Simulation summary

DFT-r2SCAN predicts that fluorite-type platinum dialuminide (space group Fm3̄m) (at 3 GPa) (remark: without LO-TO splitting) has a highest-frequency Γ mode without LO–TO splitting of 309 cm-1.

DFT-PBEsol predicts that 2H-ScCuO2 (space group P63/mmc) (remark: without LO-TO splitting) has a highest-frequency Γ mode without LO–TO splitting of 740 cm-1.

MEAM (force field) gives rock-salt titanium monocarbide (space group Fm3̄m) (remark: without LO-TO splitting) a highest-frequency Γ mode without LO–TO splitting of 695 cm-1.

SevenNet-0 (machine-learned potential) gives the Ti-Ni-Zr compound TiNi₂Zr (space group Fm3̄m) (cell parameters taken from TiNi₂Al) (remark: without LO-TO splitting) a highest-frequency Γ mode without LO–TO splitting of 248 cm-1.

DFT-PBEsol predicts that the Zr-Os compound ZrOs (space group Pm3̄m) (remark: without LO-TO splitting) has a highest-frequency Γ mode without LO–TO splitting of 187 cm-1.

PET-OMAD-S (machine-learned potential) predicts that PdAuSn (space group I4/mmm) (remark: without LO-TO splitting) has a highest-frequency Γ mode without LO–TO splitting of 166 cm-1.

DFT-PBEsol gives gallium(III) arsenide (remark: without LO-TO splitting) a highest-frequency Γ mode without LO–TO splitting of 263 cm-1. As measured, GaAs (F-43m) has a highest zone-centre phonon of 267.5 cm⁻¹ (zone-centre TO phonon).

DFT-PBEsol predicts that Zr₂N₂S (space group P3̄m1) (at 2 GPa) (remark: without LO-TO splitting) has a highest-frequency Γ mode without LO–TO splitting of 602 cm-1.

PET-OMAD-S (machine-learned potential) predicts that zinc(II) oxide (at 12 GPa) (remark: without LO-TO splitting) has a highest-frequency Γ mode without LO–TO splitting of 581 cm-1. Measurements on ZnO (P63mc) find a highest zone-centre phonon of 552 cm⁻¹ (the silent B1 mode, at 10 K, by inelastic neutron scattering, on a single crystal).

MACE-MPA-0 (machine-learned potential) predicts that beta′-AuZn (+1% [111] uniaxial strain, lateral dimensions fixed) (remark: without LO-TO splitting) has a highest-frequency Γ mode without LO–TO splitting of 123 cm-1.

DFT-PBE gives rock-salt hafnium monocarbide (at 8 GPa) (remark: without LO-TO splitting) a highest-frequency Γ mode without LO–TO splitting of 455 cm-1.

DFT-PBEsol predicts that B₃N₂As (space group I4̄m2) (remark: without LO-TO splitting) has a highest-frequency Γ mode without LO–TO splitting of 988 cm-1.